| formula | space group | case | theory | remark | result | experiment |
|---|---|---|---|---|---|---|
| Ba2HfTiO6 | No. 225 | - | LDA | - | calculated band gap 2.40 eV | BaHf0.5Ti0.5O3 (alloy, amorphous): optical gap 4.6 eV (film, spectroscopic ellipsometry) |
| AuInS2 | - | two-dimensional (2D) nanosheet | GGA-PBE | - | calculated band gap 0.00 eV | - |
| Hg4SSe2Te | No. 8 | - | LDA | - | formation enthalpy -0.23 eV atom⁻¹ | - |
| CoNi3B2 | No. 5 | biaxially strained by -3.6% in the (100) plane | GGA-PBE | doubtful | spin polarisation of the electronic states near the Fermi level -9.04 % | - |
| CoPt | No. 221 | - | LDA | - | average volume per atom 12.8 Å^3/atom | CoPt (P4/mmm): volume 13.34 Å³/atom (diffraction) |
| Hf3SiO8 | No. 65 | ordered, space group Pmmn | r²SCAN | - | density ρ 8.578 g/cm^3; avg. NN distance rNN 1.915 Å; a-axis length 6.579 Å; cell parameter along the b axis 6.589 Å; c 6.177 Å | - |
| HfTi3O8 | C2/m | +3.6% biaxial strain in the (001) plane | GGA-PBE | - | calculated band gap 1.82 eV | - |
| H2TaNbO6 | R3 | - | GGA-PBE | doubtful | electron effective mass 0.72 mₑ | - |
| SnZrGe2Se8 | Pmm2 | at 4 GPa | PBE+D3(BJ) | - | a-axis length 3.606 Å; cell parameter along the b axis 5.216 Å; c 13.96 Å; density ρ 6.244 g/cm^3; avg. NN distance rNN 2.577 Å; minimum distance from Se to its nearest neighbors 2.477 Å | - |
| AlTaO4 | No. 36 | biaxially strained by +2.25% in the (001) plane | GGA-PBEsol | doubtful | electron effective mass 2.36 mₑ | - |
| Sn4S3Se5 | No. 8 | (010)-plane biaxial strain: -4.5%, cell clamped out of plane | PET-OMAD-S+D3(BJ) (machine-learned potential) | - | strain energy per atom 35.07 meV/atom; ⟨σ∥⟩ (tension positive) -6.345 GPa | - |
| Lu4Ag2LiCuS8 | No. 8 | biaxially strained by -2.25% in the (001) plane | PBEsol+D3(BJ) | - | calculated smallest direct gap 1.631 eV | - |